Simulation summary

| Crystal | Symmetry | Case | Functional | Remark | Result | experiment |
|---|---|---|---|---|---|---|
| CoPdPt6Ge4 | Pm | - | DFT (PBEsol) | - | DOS near E_F (about ±0.4 eV) 0.354 states/eV per atom | - |
| PtGe4 | P3_121 | - | r2SCAN meta-GGA | doubtful: the average over energy may be far from the value at the Fermi level itself, and can even change the other way | DOS near E_F (about ±0.4 eV) 0.239 states/eV per atom | - |
| SrCa5Pt3Li3 | Cm | - | DFT-LDA | doubtful: the average over energy may be far from the value at the Fermi level itself, and can even change the other way | DOS near E_F (about ±0.4 eV) 0.547 states/eV per atom | - |
| PbCd2SnSe4 | Pmmm | - | r2SCAN-L | - | DOS near E_F (about ±0.4 eV) 0.155 states/eV per atom | - |
| La8As2Sb2SeS3 | C2/m | - | r2SCAN meta-GGA | - | DOS near E_F (about ±0.4 eV) 0.420 states/eV per atom | - |
| Nb6MoCo5 | Immm | - | mTASK | - | DOS near E_F (about ±0.4 eV) 0.468 states/eV per atom; spin polarization P close to the Fermi level 32.57 %; maximum local spin moment 1.938 μB | - |
| Al3In3P2N3Sb | Pmm2 | +1% biaxial strain in the (100) plane | MVS | - | DOS near E_F (about ±0.4 eV) 0.189 states/eV per atom | - |
| L10 PtFe | P4/mmm | - | SCAN | not the ground state | DOS near E_F (about ±0.4 eV) 0.697 states/eV per atom; maximum local spin moment 3.266 μB | ordered moment 2.8 μB (for Fe, by neutron diffraction, on a bulk sample) |
| CeIrCoSi2 | C2 | - | DFT (PBEsol) | doubtful | DOS near E_F (about ±0.4 eV) 1.608 states/eV per atom | - |
| Ba4Hf3RuO12 | P4/mmm | - | DFT (PBEsol) | - | DOS near E_F (about ±0.4 eV) 0.190 states/eV per atom; spin polarization P close to the Fermi level -4.38 %; maximum local spin moment 0.950 μB | - |
| ScAu4As2 | P42/mnm | on the lattice of ScCu4As2 | optPBE-vdW | - | DOS near E_F (about ±0.4 eV) 0.318 states/eV per atom | - |
| Cr3FeCo4 | P2/m | - | SG4 | - | DOS near E_F (about ±0.4 eV) 1.083 states/eV per atom | - |
| Cu3AsS4 | Pmm2 | - | r2SCAN+D4 | - | DOS near E_F (about ±0.4 eV) 0.477 states/eV per atom | - |
| Sc2AsSb | R-3m | - | HSE06 hybrid DFT | - | DOS near E_F (about ±0.4 eV) 0.124 states/eV per atom | - |
| NiIr2Cu21 | P2/m | - | r2SCAN meta-GGA | - | DOS near E_F (about ±0.4 eV) 0.497 states/eV per atom | - |
| NbW4Si3C8 | P3m1 | - | HSE06 hybrid DFT | - | DOS near E_F (about ±0.4 eV) 0.345 states/eV per atom | - |
| NbPt3S8 | C2/m | - | GFN1-xTB (tight binding) | - | DOS near E_F (about ±0.4 eV) 0.431 states/eV per atom | - |
| Co5CuTi6 | Cmmm | +1% biaxial strain in the (100) plane | DFT (PBEsol) | - | DOS near E_F (about ±0.4 eV) 1.130 states/eV per atom; spin polarization P close to the Fermi level 9.97 %; maximum local spin moment 0.747 μB; elastic strain energy 1.883 meV/atom; mean in-plane normal stress in the tension-positive convention 2.390 GPa | - |
| TiNb11 | Immm | - | BLYP | - | DOS near E_F (about ±0.4 eV) 1.463 states/eV per atom | - |
| Hf6CuAuAl4 | I4/mmm | - | TASK | - | DOS near E_F (about ±0.4 eV) 0.604 states/eV per atom | - |
| Au7Ag2In2 | Immm | - | SCAN+rVV10 | - | DOS near E_F (about ±0.4 eV) 0.298 states/eV per atom | - |
| Ba2TiRuO6 | P4/mmm | P4/mmm order with 33% unlike pairs | DFT (PBEsol) | - | DOS near E_F (about ±0.4 eV) 0.355 states/eV per atom; ΔE relative to the Fm-3m configuration 11.88 meV/atom | - |
| Ga5Al3N4As4 | R3m | on the lattice of Ga5Al3N4P4 | r2SCAN meta-GGA | - | DOS near E_F (about ±0.4 eV) 0.060 states/eV per atom | - |
| VSb3Te8 | R-3m | - | r2SCAN+D3(BJ) | - | DOS near E_F (about ±0.4 eV) 0.531 states/eV per atom; spin polarization P close to the Fermi level 5.88 %; maximum local spin moment 1.854 μB | - |
| Fe3Co2PdNi6 | Pmm2 | - | WC | - | DOS near E_F (about ±0.4 eV) 0.790 states/eV per atom; spin polarization P close to the Fermi level -53.76 %; maximum local spin moment 2.958 μB | - |
| NiMn | P4/mmm | - | WC | - | DOS near E_F (about ±0.4 eV) 1.072 states/eV per atom; maximum local spin moment 2.650 μB | - |
| SiTe2 | Pa-3 | -1.6% uniaxial strain along [111] | DFT (PBEsol) | - | DOS near E_F (about ±0.4 eV) 0.554 states/eV per atom | - |
| BaLi2GeS4 | P-42_1m | - | DFT (PBEsol) | - | DOS near E_F (about ±0.4 eV) 0.315 states/eV per atom; ΔE relative to the I-42m configuration 362.8 meV/atom | - |
| TiNb15 | Pm-3m | +0.8% biaxial strain in the (110) plane | HSE06 hybrid DFT | - | DOS near E_F (about ±0.4 eV) 1.206 states/eV per atom; elastic strain energy 0.850 meV/atom; mean in-plane normal stress in the tension-positive convention 0.914 GPa | - |
| Fe3B | I-42m | +1.5% biaxial strain in the (001) plane | HISS | - | DOS near E_F (about ±0.4 eV) 0.244 states/eV per atom; spin polarization P close to the Fermi level -28.98 %; maximum local spin moment 3.023 μB | - |
| La5Nb2O12 | C2/m | - | r2SCAN meta-GGA | doubtful: the cell may not be fully relaxed | DOS near E_F (about ±0.4 eV) 0.106 states/eV per atom | - |
| Lu6O3N2 | C2/m | - | r2SCAN meta-GGA | - | DOS near E_F (about ±0.4 eV) 0.328 states/eV per atom | - |